Computed values

At the GGA-PBE level, La2PdSi6 in Amm2 shows an average volume per atom of 21 Å3/atom. According to PET-OMat-S (machine-learned potential), In4PAs2Sb in No. 25 (+1.2% biaxial strain parallel to (001)) has an average volume per atom of 31 Å3/atom. According to GGA-PBE, SrAu4CTe in R3m has a formation energy from the elements of 0.3 eV/atom. According to HSE, Al4In2NP5 in No. 8 has a calculated E_gap of 0.7 eV. According to GGA-PBEsol, Ti2ZrHfO8 in No. 6 has a unit-cell edge length a of 6.226 Å, a b of 3.889 Å, a unit-cell edge length c of 9.258 Å, a ρ_calc of 3.655 g/cm³, an average nearest-neighbor distance of 1.884 Å and a conventional unit cell angle β of 90.02 °. According to LDA, SnPbCTe in No. 160 has a density of states within about 0.2 eV of the Fermi energy of 0.305 states/eV per atom. According to PET-OMat-S (machine-learned potential), Ti2Te3 in No. 163 (ε_[0001] = +1.6%, uniaxial) has an average volume per atom of 26 Å3/atom. At the GGA-PBEsol level, Sn2ScAuO6 in No. 25 (external pressure of 2.5 GPa) shows a longest Au–neighbour distance in the first coordination sphere of 2.091 Å and a dilatation ΔV/V of -2.515 %. According to GGA-PBEsol, HfSi2 in No. 71 has a density of states within about 0.2 eV of the Fermi energy of 0.554 states/eV per atom, a mean carrier speed at the Fermi energy of 5.836 10⁵ m/s, a polycrystalline shear modulus in the Voigt-Reuss-Hill approximation of 79.61 GPa, an E_VRH of 201.5 GPa, a relative energy vs. the Fddd polymorph of 178.8 meV per atom and a Poisson's ratio νH in the Hill approximation of 0.265. At the GGA-PBE level, Sn3TiS4Se4 in No. 156 (ε_biax = +1.5% in the (0001) plane, all other strains zero) shows a calculated E_gap of 0.2 eV. At the rev-vdW-DF2 level, Ge2Y2Te5 in P-3m1 (+3% biaxial strain in the (0001) plane) shows a unit-cell edge length a of 4.425 Å, a unit-cell edge length c of 17.01 Å, a ρ_calc of 5.534 g/cm³, an average nearest-neighbor distance of 3.020 Å, a shortest Ge–X distance (X in the first shell) of 3.032 Å and a longest Ge–neighbour distance in the first coordination sphere of 3.068 Å. At the GGA-PBEsol level, NbVO4 in No. 4 (ε_[100] = +3%, uniaxial) shows a unit-cell edge length a of 5.693 Å, a b of 4.611 Å, a unit-cell edge length c of 5.586 Å, a ρ_calc of 5.288 g/cm³, an average nearest-neighbor distance of 1.984 Å and a shortest Nb–X distance (X in the first shell) of 1.980 Å. At the GLLB-SC level, SiO2 in C2/c (-1.5% uniaxial strain along [010]) (remark: doubtful) shows a direction-averaged hole mass mh (harmonic mean) of 2.678 m_e. According to WC, Mg3STe2 in P-3m1 has an average electron effective mass of 0.25 m_e. According to GGA-PBE, Cd2BaCSe in No. 156 (+2% biaxial strain parallel to (0001)) has a calculated E_gap of 0.0 eV. According to PET-OMat-S (machine-learned potential), Zn3Cd5SSe7 in No. 160 (-3.6% biaxial strain parallel to (0001)) has a strain energy Es of 19.85 meV per atom and an average of the two in-plane principal stresses (tension taken as positive) of -3.381 GPa. At the GW (G0W0 from PBE) level, InAl5P2As4 in Pmm2 shows a calculated lowest direct band-gap energy E_dir of 1.991 eV. At the GGA-PBE level, PdCo3Si4 in No. 146 (ε_[0001] = +0.5%, uniaxial) shows a density of states within about 0.2 eV of the Fermi energy of 0.437 states/eV per atom, a strain energy Es of 0.218 meV per atom and a stress along the uniaxial loading direction (positive for tension) of 1.174 GPa. At the r²SCAN level, Co3Al2GeO8 in Imm2 (-2.25% uniaxial strain along [100]) shows a calculated E_gap of 0.0 eV. At the r²SCAN level, AuTlO2 in P63/mmc (remark: doubtful) shows a density of states within about 0.2 eV of the Fermi energy of 0.255 states/eV per atom. At the r²SCAN+rVV10 level, Li2OsFeN6 in R-3 (at 16 GPa) shows a net magnetic moment μ of 0.0 μB/atom. According to GGA-PBEsol, BiGaFe3Cr3 in No. 6 (-4.5% [100] uniaxial strain, lateral dimensions fixed) has a net magnetic moment μ of 0.8 μB/atom. At the LDA level, AlGa5P5As in No. 8 shows an average volume per atom of 20 Å3/atom. At the GGA-PBE level, RuCaO2Se in No. 123 (external pressure of 5 GPa) shows a density of states within about 0.2 eV of the Fermi energy of 0.547 states/eV per atom. At the EAM (force field) level, AgAl in No. 166 (remark: doubtful: it relaxed to a cell whose proportions differ from the given one's by over 8%) shows a Debye characteristic temperature from elastic data of 284.9 K. At the GLLB-SC level, SnTiBa2O6 in No. 225 (-1.2% biaxial strain parallel to (001)) shows a calculated lowest direct band-gap energy E_dir of 5.411 eV. According to PET-OMAD-S+D3(BJ) (machine-learned potential), YLaO3 in No. 156 has a frequency of the lowest Γ-point optical mode (negative values denote imaginary frequencies) of 144.8 cm^-1. According to GGA-PBE, W3NbC4 in No. 44 (+3% biaxial strain parallel to (100)) has a unit-cell edge length a of 2.898 Å, a b of 11.78 Å, a unit-cell edge length c of 5.275 Å, a ρ_calc of 12.78 g/cm³, an average nearest-neighbor distance of 2.236 Å and a shortest C–X distance (X in the first shell) of 2.220 Å. According to GGA-PBE, AuInNa6S4 in No. 148 has an average electron effective mass of 0.87 m_e. At the GGA-PBE level, sinoite (Si2N2O) (ε_[001] = +1%, uniaxial) shows an average volume per atom of 12 Å3/atom. Experiment gives unstrained Si2N2O (Cmc21) a volume of 11.70 Å³/atom (diffraction). According to PET-OMAD-S (machine-learned potential), NiCoSi4 in No. 12 (-4.5% biaxial strain parallel to (010)) has an average volume per atom of 12 Å3/atom. At the r²SCAN level, YScAlN3 in Amm2 (at 8 GPa) shows an average volume per atom of 12 Å3/atom.